Simulation summary

[r²SCANh] tetragonal Cu₁₆Zn₈Ge₇SiS₃₂ (P-42m, no. 111): enthalpy of formation = -0.62 eV atom⁻¹
[r²SCAN+U] Magnéli phase V5O9 (P-1): enthalpy of formation = -2.50 eV atom⁻¹ [expt.: formation enthalpy = -3393 kJ/mol (powder, 298.15 K, combustion calorimetry)]
[r²SCAN] monoclinic Ti(CO₃)₂ (titanium(IV) carbonate) (P2₁/c, no. 14), spin-unpolarized: enthalpy of formation = -1.97 eV atom⁻¹
[r²SCAN] hexagonal AcPdSi (P6₃/mmc, no. 194): enthalpy of formation = -0.93 eV atom⁻¹
[r²SCAN] tetragonal Zr₂TaGe₂ (P4/mbm, no. 127): enthalpy of formation = -0.79 eV atom⁻¹
[HSE] wolframite-type manganese(II) molybdate: enthalpy of formation = -2.00 eV atom⁻¹ [expt.: MnMoO4 (C2/m): formation enthalpy = -1192 kJ/mol (298 K)]
[r²SCAN] tetragonal La₁₆Cu₁₅ZnSb₃₂ (I-42m, no. 121): enthalpy of formation = -0.84 eV atom⁻¹
[r²SCANh] triclinic Ag₇Cd₄ZnSi₄S₁₆ (P1, no. 1): enthalpy of formation = -0.59 eV atom⁻¹
[r²SCAN] orthorhombic calcium zirconium trioxide: enthalpy of formation = -3.60 eV atom⁻¹ [expt.: formation enthalpy = -1767 kJ/mol (298 K, Kubaschewski's thermochemical tables)]
[r²SCANh] triclinic Mg₁₅CdZn₈Se₁₆S₈ (P1, no. 1): enthalpy of formation = -1.31 eV atom⁻¹
[r²SCAN+rVV10] tetragonal RbNa₈Hg₄ (I4/mmm, no. 139): enthalpy of formation = -0.14 eV atom⁻¹
[r²SCAN] hexagonal Y₆CuBi₂ (P-62m, no. 189), spin-unpolarized: enthalpy of formation = -0.53 eV atom⁻¹
[r²SCAN] monoclinic Ir₃Ge₄ (C2/m, no. 12): enthalpy of formation = -0.29 eV atom⁻¹
[r²SCAN] orthorhombic SrPdIn₂ (Cmcm, no. 63): enthalpy of formation = -0.70 eV atom⁻¹
[r²SCAN] hexagonal Al₃BC₃ (P6₃/mmc, no. 194): enthalpy of formation = -0.21 eV atom⁻¹
[r²SCAN] monoclinic RhSi₁₅C₁₆ (Cm, no. 8): enthalpy of formation = -0.15 eV atom⁻¹
[r²SCAN+rVV10] monoclinic Ag₂HgSiSe₃S (Cm, no. 8): enthalpy of formation = -0.32 eV atom⁻¹
[r²SCAN+rVV10] PbSn (F-43m): enthalpy of formation = 0.16 eV atom⁻¹
[r²SCANh] triclinic Mg₁₆Zn₈TeSe₁₅S₈ (P1, no. 1): enthalpy of formation = -1.32 eV atom⁻¹
[r²SCAN+U+rVV10] orthorhombic RbFeCl₄ (rubidium tetrachloroferrate(III)) (Pnma, no. 62): enthalpy of formation = -1.50 eV atom⁻¹
[HSE06+D3] rhombohedral BaHgO₂ (R-3m, no. 166): enthalpy of formation = -1.70 eV atom⁻¹
[r²SCAN+rVV10] orthorhombic CaB₂C₆ (Cmmm, no. 65): enthalpy of formation = -0.21 eV atom⁻¹
[r²SCAN] cubic Zr₂ReIn (Fm-3m, no. 225): enthalpy of formation = -0.25 eV atom⁻¹
[HSEsol] zinc blende gallium(III) antimonide: enthalpy of formation = -0.23 eV atom⁻¹ [expt.: formation enthalpy = -41.9 kJ/mol]
[r²SCAN] triclinic ordered Hf₀.₂₅Ti₀.₇₅O₂ (P-1, no. 2): enthalpy of formation = -3.40 eV atom⁻¹
[r²SCAN] monoclinic Sc₅TiN₆ (C2/m, no. 12): enthalpy of formation = -2.15 eV atom⁻¹
[r²SCAN] triclinic BiTiNbO₆ (P1, no. 1): enthalpy of formation = -2.63 eV atom⁻¹
[optB86b-vdW] tetragonal Li₂PbGeS₄ (I-42m, no. 121): enthalpy of formation = -0.88 eV atom⁻¹
[r²SCAN+rVV10] rhombohedral Ti₂AsTe₂ (R-3m, no. 166): enthalpy of formation = -0.94 eV atom⁻¹
[r²SCAN] ZrSbH (P4/nmm): enthalpy of formation = -0.63 eV atom⁻¹
[r²SCAN] A15 trichromium silicide, spin-unpolarized: enthalpy of formation = -0.15 eV atom⁻¹ [expt.: Cr3Si (Pm-3n): formation enthalpy = -30 kcal/mol (298 K)]
[HSEsol] orthorhombic CsPbBr₂Cl (Cmcm, no. 63): enthalpy of formation = -1.47 eV atom⁻¹